{"formula": "Sr2ZrTiO6", "sg": "Fm-3m, cubic", "xc": "DFT (PBEsol)", "theoretical bandgap [eV]": 2.41}
{"formula": "Cu3Sn", "sg": "P63/mmc, hexagonal", "experimental value": "Cu3Sn (phase not stated): band gap 0 eV (a metal, no gap)", "xc": "DFT (PBEsol)", "theoretical bandgap [eV]": 0.00}
{"formula": "platinum (Pt)", "case": "(001) face, film thickness 9.8 Å", "experimental value": "bulk Pt (Fm-3m): band gap 0 eV (a metal, no gap)", "xc": "DFT (PBEsol)", "theoretical bandgap [eV]": 0.00}
{"formula": "InBiSb2Se2Te4", "sg": "Pm, monoclinic", "xc": "DFT (PBE)", "remark": "doubtful: the gap is so narrow that the bands may be crossed or inverted", "theoretical bandgap [eV]": 0.13}
{"formula": "WTeO6", "sg": "R-3, rhombohedral", "xc": "HSEsol", "theoretical bandgap [eV]": 3.21}
{"formula": "matlockite-type BaFCl", "sg": "P4/nmm", "case": "(100) surface, 6.6 Å film", "xc": "HSE06@PBE", "theoretical bandgap [eV]": 5.95}
{"formula": "CdZn5S3Se3", "sg": "Cm, monoclinic", "xc": "GLLB-SC", "theoretical bandgap [eV]": 2.32}
{"formula": "SrAg2", "sg": "Imma", "case": "(110) surface, 10.3 Å film", "xc": "DFT (PBE)", "theoretical bandgap [eV]": 0.00}
{"formula": "Ge2CO2", "sg": "I-4m2, tetragonal", "case": "free-standing 2D crystal, 4-layer stack", "xc": "hybrid DFT (HSE06)", "theoretical bandgap [eV]": 2.84}
{"formula": "B2 MgY (110) surface", "case": "film thickness 8.1 Å", "xc": "DFT-LDA", "theoretical bandgap [eV]": 0.00}
{"formula": "CoFe (110) surface", "sg": "Pm-3m, cubic", "case": "film thickness 3.9 Å", "experimental value": "bulk CoFe (phase not stated): band gap 0 eV (metallic, no gap)", "xc": "DFT (PBE)", "remark": "doubtful", "theoretical bandgap [eV]": 0.00}
{"formula": "3C-SiC", "sg": "F-43m", "case": "(110) surface, 10.9 Å film, hydrogen-capped", "experimental value": "bulk SiC (3C, F-43m): band gap 2.2 eV (298 K)", "xc": "HSE06@PBE", "theoretical bandgap [eV]": 2.76}
{"formula": "B4PN3", "case": "free-standing 2D crystal", "xc": "hybrid DFT (HSE06)", "theoretical bandgap [eV]": 3.77}
{"formula": "Ga2O3", "case": "(100) film, about 12 Å thick, with Al for the outermost Ga", "xc": "hybrid DFT (HSE06)", "theoretical bandgap [eV]": 4.09}
{"formula": "HfTi2MoN2", "sg": "C2, monoclinic", "xc": "DFT (r2SCAN)", "theoretical bandgap [eV]": 0.00}
{"formula": "CuPt-ordered Ga0.5Al0.5As (11-20) surface", "sg": "R3m, rhombohedral", "case": "film thickness 6.0 Å", "xc": "PBE+D3(BJ)", "theoretical bandgap [eV]": 0.23}
{"formula": "CdCl2-type cadmium bromide", "case": "free-standing 2D crystal, 3-layer stack", "experimental value": "bulk CdBr2 (R-3m): optical gap 4.96 eV (lowest exciton absorption band)", "xc": "HSEsol", "theoretical bandgap [eV]": 4.10}
{"formula": "SnGeS4", "sg": "I41/a", "xc": "r²SCAN+D3(BJ)", "theoretical bandgap [eV]": 1.42}
{"formula": "MnFeCo6Pt2Ni6", "sg": "I-42m", "xc": "WC", "theoretical bandgap [eV]": 0.00}
{"formula": "Hf2ZrTi2N5", "sg": "Imm2", "case": "(010) surface, 8.8 Å film", "xc": "r²SCAN+rVV10", "theoretical bandgap [eV]": 0.00}
{"formula": "CaBi2", "case": "film with its surfaces parallel to the (001) planes, ~9 Å thick", "xc": "DFT (r2SCAN)", "theoretical bandgap [eV]": 0.00}
{"formula": "zinc-blende gallium nitride (110) surface", "case": "film thickness 8.0 Å", "experimental value": "bulk GaN (cubic, F-43m): band gap 3.3 eV", "xc": "HSE06@PBE", "theoretical bandgap [eV]": 2.55}
{"formula": "cubic aluminum phosphide (110) surface", "case": "film thickness 9.7 Å", "experimental value": "bulk AlP (zincblende, F-43m): band gap 2.45 eV (298 K, indirect)", "xc": "PBEsol+D3(BJ)", "theoretical bandgap [eV]": 0.91}
{"formula": "Si2CGe", "sg": "R3m", "case": "(11-20) surface, 3.5 Å film", "xc": "DFT (PBE)", "theoretical bandgap [eV]": 0.63}
{"formula": "rock-salt cesium fluoride", "experimental value": "band gap 9.8 eV (rock salt, mostly low-temperature values)", "xc": "DFT-LDA", "theoretical bandgap [eV]": 5.20}
{"formula": "GaAlNP", "sg": "Cm", "xc": "HSE06@PBE", "theoretical bandgap [eV]": 0.91}
{"formula": "baddeleyite-type hafnium oxide (001) surface", "case": "film thickness 5.2 Å", "experimental value": "bulk HfO2 (P21/c): band gap 5.9 eV", "xc": "hybrid DFT (HSE06)", "theoretical bandgap [eV]": 5.92}
{"formula": "Cu3In2AlO6", "sg": "C2/m", "case": "(010) surface, 14.4 Å film", "xc": "DFT-LDA", "theoretical bandgap [eV]": 0.22}
{"formula": "L12 Pt3Mn (111) surface", "case": "film thickness 4.5 Å", "xc": "RPBE", "theoretical bandgap [eV]": 0.00}
{"formula": "alpha-germanium selenide", "sg": "Pnma, orthorhombic", "experimental value": "band gap 1.2 eV (optical)", "xc": "DFT-LDA", "theoretical bandgap [eV]": 0.22}
{"formula": "hexagonal zinc selenide (10-10) surface", "case": "film thickness 13.8 Å", "experimental value": "bulk ZnSe (wurtzite, P63mc): band gap 2.8 eV (300 K, direct)", "xc": "PBE+D3(BJ)", "theoretical bandgap [eV]": 1.82}
{"formula": "ordered In0.5Ga0.5P", "sg": "P3m1, trigonal", "experimental value": "In0.5Ga0.5P (alloy, F-43m): band gap 1.9 eV (298 K, direct, random alloy (disordered Ga/In))", "xc": "HSE06@PBE", "theoretical bandgap [eV]": 1.21}